Calculated properties

## Cu(OH)F (#14)
DFT-r2SCAN results
formation energy: -1.3 eV/atom

## ordered Ba₀.₅Ca₀.₅Cl₂ (#26)
r²SCAN+rVV10 results
magnetic moment: 0.0 μB/atom

## Mg2ZnNi3O6 (P2/m)
DFT-r2SCAN results
formation energy: -1.8 eV/atom

## CaInAlP₂ (#186)
DFT-r2SCAN results
magnetic moment: 0.0 μB/atom

## CsZnAuSe₂ (#67)
r²SCAN+rVV10 results
density: 6.52 g/cm³
energy above competing phases: -16 meV/atom
cohesive energy: 3.21 eV/atom

## KPt₂B₂ (#139)
DFT-PBE results
magnetic moment: 0.0 μB/atom

## RbOs₂O₆ β-pyrochlore
r²SCAN+rVV10 results
volume: 14 Å³/atom
lab value: volume 14.37 Å³/atom (300 K, diffraction)

## Rb₂MnCl₄ (#139)
DFT-r2SCAN results
volume: 29 Å³/atom
lab value: volume 29.40 Å³/atom (diffraction)